Ce₂Y (space group P6/mmm) | DFT (r2SCAN) | largest site-resolved magnetic moment: 1.06 μ_B | magnetic polarization J: 0.37 T | magnitude of the spin polarization at the Fermi level: 7 % | lowest energy among non-FM spin configurations, referenced to FM: 17.4 meV per magnetic atom
TaGaAs (space group I4/mmm) | DFT (r2SCAN) | average volume per atom: 16.8 Å^3/atom
CaSn₂Te₄ (space group R3̄m) | r²SCAN+rVV10 | mass per unit volume: 5.83 g/cm3 | atomization energy per atom: 3.37 eV/atom | total density of states (TDOS) at E_F: 0.624 per eV per atom
YRhO₃ (space group Pnma), (112) facet | DFT (r2SCAN) | γ_surf: 1.79 J/m^2
In₁₀Ga₄Se₂₁ (space group P31c), scheme: MBD-FI, parts: layers | HSE06 without dispersion (on r²SCAN+rVV10's structures) | exfoliation energy per unit area from dispersion-uncorrected HSE06: 1.2 meV Å⁻²
CoGa₃ (space group P4₂/mnm), (111) facet | RPBE (remark: relaxed again to a volume 8% larger than its try's) | E_ads(H) from RPBE: -0.18 eV
BiP₇ (space group P2₁3) | hybrid DFT (HSE06) | calculated minimum direct energy gap: 2.11 eV | calculated band gap including spin-orbit coupling: 1.82 eV
MgAl₂Te₄ (space group Aem2) | r²SCAN+rVV10 | magnetic moment per atom: 0.00 μB per atom
BaMg₃GeN₄ (space group P1̄) | DFT (r2SCAN) | mass per unit volume: 4.60 g/cm3 | energy relative to competing phases: -51 meV atom⁻¹ | atomization energy per atom: 4.23 eV/atom
inverse Heusler Fe₂CoSi | DFT (r2SCAN) | largest site-resolved magnetic moment: 2.81 μ_B | magnetic polarization J: 1.42 T | magnitude of the spin polarization at the Fermi level: 15 % | lowest energy among non-FM spin configurations, referenced to FM: 127 meV per magnetic atom; vs expt.: saturation moment per atom = 1.3 μB (polycrystal, 1.8 K, SQUID magnetometry)
LiGdMg₂Mo₆O₁₆ (space group P3m1) | r²SCAN+U | average volume per atom: 11.6 Å^3/atom
SrSn₃Se₄ (space group R3̄m) | r²SCAN+rVV10 | average volume per atom: 28.1 Å^3/atom
LiZn₁₀GaGe₈Se₁₆S₁₂ (space group C2), (201) facet | r²SCAN+rVV10 | γ_surf: 0.59 J/m^2
TiNbN₂ (space group R3̄m) | DFT (r2SCAN) | average volume per atom: 10.1 Å^3/atom
SrCaU₂O₈ (space group C2/m) | DFT (r2SCAN) | shear modulus of elasticity: 61 GPa | Young's modulus: 160 GPa
Pt₈Zn (space group P3̄m1), (101̄2) facet | DFT (r2SCAN) | γ_surf: 1.70 J/m^2